First-principles data

In4NAs3 (No. 8) by vdW-DF-C09 -> volume per atom 25 Å³/atom
Sr2LaSi6 (No. 191) by PET-OMat-S (machine-learned potential) -> volume per atom 23 Å³/atom
stannite copper cadmium tin sulphide, uniaxial strain ∥ [100]: +3.6% by BEEF-vdW -> volume per atom 22 Å³/atom
Li4TiS4 (No. 121) by optB88-vdW -> volume per atom 20 Å³/atom
ZrZnGa2 (No. 123) by DFT-PBEsol -> volume per atom 16 Å³/atom
MoRuRhSi (I4/mmm) by DFT-PBEsol -> volume per atom 13 Å³/atom
In2AlP2Sb (No. 156) by DFT-r2SCAN -> volume per atom 27 Å³/atom
PdPtTe2 (No. 12) by DFT-r2SCAN -> volume per atom 22 Å³/atom
Mg2In2O5 (R3m) by PET-MAD-S 1.6 (machine-learned potential) -> volume per atom 13 Å³/atom
In2Al4Se3S3 (No. 8) by r2SCAN+rVV10 -> volume per atom 25 Å³/atom
LaNi3Zn2 (Cmmm) by DFT-r2SCAN -> volume per atom 15 Å³/atom
Ta3Sn (No. 123) by N12 -> volume per atom 18 Å³/atom [observed: Ta3Sn (Pm-3n): volume = 18.36 Å³/atom (diffraction)]
NiAuAg2 (No. 160) by HSEsol (remark: doubtful) -> volume per atom 16 Å³/atom
LiZnSBr (No. 156) by DFT-PBEsol -> volume per atom 21 Å³/atom
thallium vanadium sulfide (No. 217) by r2SCAN+SOC -> volume per atom 27 Å³/atom [observed: volume = 26.41 Å³/atom (diffraction)]
GaAl2P3 (No. 156) by GFN1-xTB (tight binding) -> volume per atom 22 Å³/atom